Task: estimate the r²SCAN result for In6Sb5N (No. 157) ((0001) biaxial strain, ε = -3.6%).
Answer: lattice constant a 7.399 Å, lattice constant c 7.416 Å, density 6.196 g/cm³, mean distance to the nearest neighbour 2.515 Å, shortest distance from N to its first shell of neighbours 2.175 Å and longest distance from N to its first shell of neighbours 2.190 Å

Task: estimate the PBEsol result for YNbO4 (Cmmm).
Answer: hole mass (harmonic mean over directions) 2.255 m_e, shear modulus (Hill average) 77.11 GPa and Young's modulus (Hill average) 202.8 GPa

Task: estimate the SevenNet-0 (machine-learned potential) result for SnSiO4 (F-43m).
Answer: shear modulus (Hill average) 23.74 GPa, Young's modulus (Hill average) 66.09 GPa, elastic constant C11 118.5 GPa, elastic constant C12 93.64 GPa, elastic constant C44 36.56 GPa and Poisson's ratio (Hill average) 0.392

Task: estimate the PBEsol+D3(BJ) result for ordered Ge0.125Sn0.875 (No. 215) (under uniaxial strain of -1.6% in the [110] direction).
Answer: density of states within about 0.2 eV of the Fermi level 0.076 states/eV per atom

Task: estimate the PBE+D4 result for ordered In0.125Ga0.625Al0.25As (No. 8).
Answer: calculated band gap 0.2 eV

Q: What does BLYP give for KPdS6I (No. 149)?
A: The density of states within about 0.2 eV of the Fermi level is 0.623 states/eV per atom.

Task: estimate the PBE result for TaNbRu5Rh (No. 25).
Answer: density of states within about 0.2 eV of the Fermi level 1.098 states/eV per atom

Task: estimate the PBEsol result for tetragonal BaO2 (I4/mmm).
Answer: volume 16 Å³/atom
In experiments on it, the volume is 16.52 Å³/atom (diffraction).

Task: estimate the SevenNet-0 (machine-learned potential) result for CuFeNi6 (Cmmm).
Answer: lowest optical phonon at the zone centre (negative if imaginary) 106.4 cm⁻¹

Task: estimate the PBE result for Hf3Pt2Si3 (No. 63).
Answer: volume 17 Å³/atom

Q: What does LDA give for Ta2CrN3 (No. 187) (pressurized to 4 GPa)?
A: The volume is 10 Å³/atom.

Q: What does PET-OMat-S (machine-learned potential) give for Cr3Hf2ZrN6 (No. 38) (+3% shear, axes [010] and [100])?
A: The energy relative to the unstrained cell is 3.296 meV/atom and the shear stress is 3.360 GPa.

Q: What does PBE give for B2 TiRu (No. 221)?
A: The elastic constant C44 is 86.90 GPa, the Poisson's ratio (Hill average) is 0.284, the longitudinal speed of sound in a polycrystal is 6.519 km/s, the transverse speed of sound in a polycrystal is 3.578 km/s and the elastic Debye temperature is 485.6 K.

Task: estimate the PET-OMat-S (machine-learned potential) result for ScSbO4 (No. 65).
Answer: volume 12 Å³/atom

Q: What does PBEsol give for WVSe4 (No. 14) (spin-polarized, FM)?
A: The lattice constant a is 6.583 Å, the lattice constant b is 5.475 Å, the lattice constant c is 7.073 Å, the density is 8.105 g/cm³, the mean distance to the nearest neighbour is 2.469 Å and the β of the conventional cell is 117.7 °.

Task: estimate the GFN1-xTB (tight binding) result for SnSi5C6 (P3m1).
Answer: volume 12 Å³/atom

Task: estimate the PW91 result for LuTaCl8 (P2) (remark: doubtful: it includes the strain energy of another functional's geometry).
Answer: formation energy -1.7 eV/atom

Task: estimate the PBE result for monoclinic hafnium oxide (No. 14) ([010] axis strained by +3%, remaining dimensions unchanged).
Answer: hole mass (harmonic mean over directions) 2.646 m_e, energy relative to the unstrained cell 11.69 meV/atom and uniaxial stress, positive in tension 10.77 GPa

Task: estimate the PBE result for rock-salt LaSb (Fm-3m) (remark: without LO-TO splitting).
Answer: highest zone-center phonon frequency 118 cm-1

Task: estimate the MACE-MPA-0 (machine-learned potential) result for KLiTa2O6 (R32).
Answer: volume 12 Å³/atom

Task: estimate the PBEsol result for InGe (F-43m) (at 4 GPa).
Answer: lattice constant a 5.957 Å, density 5.889 g/cm³, mean distance to the nearest neighbour 2.580 Å and mean distance from the In site to its 4 nearest neighbours 2.580 Å

Task: estimate the PBEsol result for ordered Mg0.2Zn0.8S0.6Se0.4 (No. 160) ((0001) biaxial strain, ε = -2.4%).
Answer: lattice constant a 3.810 Å, lattice constant c 48.86 Å, density 4.378 g/cm³, mean distance to the nearest neighbour 2.338 Å, shortest distance from Zn to its first shell of neighbours 2.309 Å and longest distance from Zn to its first shell of neighbours 2.432 Å

Task: estimate the SCAN result for KCuMnS2 (No. 119).
Answer: largest spin moment on one atom 4.222 μB

Q: What does SevenNet-l3i5 (machine-learned potential) give for ordered Hf0.4Zr0.6O2 (No. 166) (ε_biax = +3% in the (0001) plane, all other strains zero)?
A: The energy relative to the unstrained cell is 30.34 meV/atom and the mean in-plane stress, positive in tension is 13.58 GPa.

Task: estimate the SevenNet-l3i5 (machine-learned potential) result for AuCuSnBi (P3m1) (-1% biaxial strain in the (11-20) plane).
Answer: volume 23 Å³/atom

Task: estimate the rev-vdW-DF2 result for ordered W0.5Mo0.5Se0.75Te1.25 (No. 156) ((0001) biaxial strain, ε = -0.8%).
Answer: mean electron effective mass 0.70 m_e

Task: estimate the GW (G0W0 from PBE) result for HgBrI (No. 115).
Answer: calculated smallest direct gap 1.663 eV
In the lab, HgBrI (alloy, Cmc21) shows a band gap of 2.7 eV (approximate absorption edge from UV-vis diffuse reflectance).

Task: estimate the PET-OMAD-S (machine-learned potential) result for InI (indium(I) iodide) (No. 216).
Answer: volume 56 Å³/atom
Experimentally, InI (Cmcm) has a volume of 37.35 Å³/atom (diffraction).

Q: What does PET-OMAD-S (machine-learned potential) give for Hf2TiWSi8 (No. 21)?
A: The lowest optical phonon at the zone centre (negative if imaginary) is 125.1 cm⁻¹.

Q: What does LDA give for ordered MnSe0.5Te0.5 (No. 160) (ferromagnetic (10-10) planes stacked antiferromagnetically) (remark: doubtful: it includes the strain energy of another functional's geometry)?
A: The energy relative to the ferromagnetic start is -332.9 meV per Mn atom.

Task: estimate the PBEsol result for MgZn2O3 (No. 44) ((001) biaxial strain, ε = -0.8%).
Answer: calculated band gap 1.4 eV
Experiment gives MgZn2O3 (alloy, P63mc) a band gap of 3.99 eV (film, optical transmission).

Q: What does PET-MAD-S 1.6 (machine-learned potential) give for TaP (P-6m2)?
A: The formation energy is -1.0 eV/atom.